We ran DFT-LDA on CoGaSn in F-43m and found that its electronic density of states near the Fermi level (within about 0.4 eV) is 0.665 states/eV per atom.
When Hf2Ga2Al in Fdd2 is calculated with v2-sregTM, the electronic density of states near the Fermi level (within about 0.4 eV) is 0.487 states/eV per atom.
We ran DFT (PBEsol) on Au-site Cd (8-fold site) in Zr4NbAu3 in P4/mmm (sublattice concentration 1/12) and found that its electronic density of states near the Fermi level (within about 0.4 eV) is 1.092 states/eV per atom.
We ran HSE06 hybrid DFT on TiIr2In in I4/mmm and found that its electronic density of states near the Fermi level (within about 0.4 eV) is 0.222 states/eV per atom.
When Te-site Br (site 2 of 2) in In4SbTe3 in I4/mmm (sublattice concentration 1/12) is calculated with HISS, the electronic density of states near the Fermi level (within about 0.4 eV) is 0.306 states/eV per atom.
When In-site Sn in ZrPdIn2 in P4/mmm (sublattice concentration 1/16) is calculated with HSE06 hybrid DFT, the electronic density of states near the Fermi level (within about 0.4 eV) is 0.338 states/eV per atom.
We ran r2SCAN+SOC on a neutral Y-site vacancy (14-fold site) in Y4AuAl3 in P4/mmm (supercell of 32 atoms) and found that its electronic density of states near the Fermi level (within about 0.4 eV) is 0.501 states/eV per atom.
We ran r2SCAN meta-GGA on Mn6FePt in P4/mmm and found that its electronic density of states near the Fermi level (within about 0.4 eV) is 0.614 states/eV per atom, its spin polarisation near the Fermi level is -47.81 % and its largest local spin magnetic moment μ_spin is 4.056 μB.
When neutral Au on the Ti site in TiPd4Au3 in I4/mmm (supercell of 32 atoms) is calculated with DFT (PBEsol), the electronic density of states near the Fermi level (within about 0.4 eV) is 0.486 states/eV per atom.
We ran DFT (PBEsol) on Mg5NiRh5P in C2/m (near configuration) and found that its electronic density of states near the Fermi level (within about 0.4 eV) is 0.331 states/eV per atom and its binding energy Eb of the defect pair (negative for attraction) is 0.095 eV.
When Cu-site Cd in L12-ordered Au3Cu (sublattice concentration 1/8) is calculated with r2SCAN meta-GGA, the electronic density of states near the Fermi level (within about 0.4 eV) is 0.287 states/eV per atom.
When RbCo2Se2 in I4/mmm is calculated with r2SCAN meta-GGA (remark: doubtful: it relaxed to a cell whose proportions differ from the given one's by over 8%), the electronic density of states near the Fermi level (within about 0.4 eV) is 0.481 states/eV per atom, the spin polarisation near the Fermi level is -59.71 % and the largest local spin magnetic moment μ_spin is 2.235 μB. Measurements on it find an ordered moment of 0.59 μB (single crystal, for Co, SQUID-VSM magnetisation).